Computed values

Within r2SCAN, B4NdOs (space group Pbam) is found to have a bulk modulus of 232 GPa.
GaS (space group R-3m) was studied in r2SCAN, where its bulk modulus equals 25 GPa. In the lab, GaS (P63/mmc) shows a bulk modulus of 37 GPa.
Within r2SCAN+U, CoLu6O24V5 (space group I-4) is found to have a bulk modulus of 164 GPa.
Within r2SCAN, half-Heusler BiCoZr is found to have a bulk modulus of 131 GPa.
CrN2Re3 (space group Amm2) was studied in r2SCAN, where its bulk modulus equals 304 GPa.
Within r2SCAN, Zn16GaGe15N32 (space group P1) is found to have a bulk modulus of 184 GPa.
Within r2SCAN, CMn5Si3 (space group P6_3/mcm) is found to have a bulk modulus of 159 GPa.
GeMn3 (space group P4_2/n) was studied in r2SCAN, where its bulk modulus equals 74 GPa. As measured, GeMn3 (hexagonal kagome, antiferromagnetic, P63/mmc) has a bulk modulus of 65.9 GPa (single crystal, 300 K, resonant ultrasound spectroscopy).
MgO3Si (space group P-1) was studied in r2SCAN, where its bulk modulus equals 111 GPa. Experimentally, MgO3Si (perovskite (orthorhombic), Pnma) has a bulk modulus of 246.4 GPa (298 K, adiabatic).
AlCuZn2 (space group Pmm2) was studied in r2SCAN, where its bulk modulus equals 111 GPa.
Hf3N8Y5 (space group R-3m) was studied in r2SCAN+rVV10, where its bulk modulus equals 213 GPa.
Within r2SCAN, BaGeSr (space group Pnma) is found to have a bulk modulus of 28 GPa.
Within r2SCAN, Hf5N8RbSc2 (space group P-3m1) is found to have a bulk modulus of 189 GPa.
CuO6Sr3 (space group P2_1/c) was studied in r2SCAN+U+rVV10, where its bulk modulus equals 90 GPa.
Within r2SCAN+rVV10, CsPd2AlGe (space group P4/nmm) is found to have a bulk modulus of 30 GPa.
Within r2SCAN, NiPdAl2 (space group Fm-3m) is found to have a bulk modulus of 173 GPa.